Simulation summary

Formula  Space group  System  Method  Remark  Result  expt.
CrN  I4/mmm  -  DFT-PBEsol  -  largest spin moment on one atom 2.176 μB  CrN (orthorhombic antiferromagnetic, Pnma): ordered moment 2.36 μB (for Cr, neutron diffraction)
monoclinic Ga₂AlAs₃  Cc, No. 9  -  DFT-PBE  doubtful: it includes the strain energy of another functional's geometry  energy relative to the Imm2 order -0.041 meV/atom  -
orthorhombic FeCoP  Amm2, No. 38  -  DFT-PBE  -  volume 10.9 Å³ per atom  -
MgSn5O6  P4mm  +2.4% biaxial strain in the (001) plane, other dimensions held  PBE+D3(BJ)  -  electron effective mass 0.37 electron masses  -
rhombohedral BiAgSeTe  R3m, No. 160  -  PET-OMat-S+D3(BJ) (machine-learned potential)  -  lowest optical phonon at the zone centre (negative if imaginary) 68.04 cm⁻¹  -
WSeTe  -  ultrathin sheet  DFT-PBEsol  without LO-TO splitting  highest zone-center phonon 283 cm⁻¹  -
trigonal Pb₇Sn  P3m1, No. 156  -  DFT-PBEsol  without LO-TO splitting  highest zone-center phonon 138 cm⁻¹  -
rhombohedral PbZnSeTe  R3m, No. 160  -  DFT-PBEsol  -  volume 32.2 Å³ per atom  -
cubic Cs₂NaInCl₆  Fm3̄m, No. 225  -0.8% isotropic strain within the (001) plane  PET-OMAD-S+D3(BJ) (machine-learned potential)  -  volume 27.2 Å³ per atom  -
C15 NbCo₂  -  (001) in-plane biaxial strain of +3%, no out-of-plane cell relaxation  DFT-PBE  -  density of states within about 0.2 eV of the Fermi level 1.688 states/eV per atom; spin polarisation near the Fermi level -12.00 %; largest spin moment on one atom 0.393 μB; mean in-plane stress, positive in tension 13.04 GPa  -
AlB3As4  C2/m  -  DFT (LDA)  -  density of states within about 0.4 eV of the Fermi level 0.309 states/eV per atom  -
TiTaCSi  R3m  -  DFT-PBE  -  lattice constant a 3.078 Å; lattice constant c 19.96 Å; density 8.184 g/cm³; mean distance to the nearest neighbour 2.291 Å  -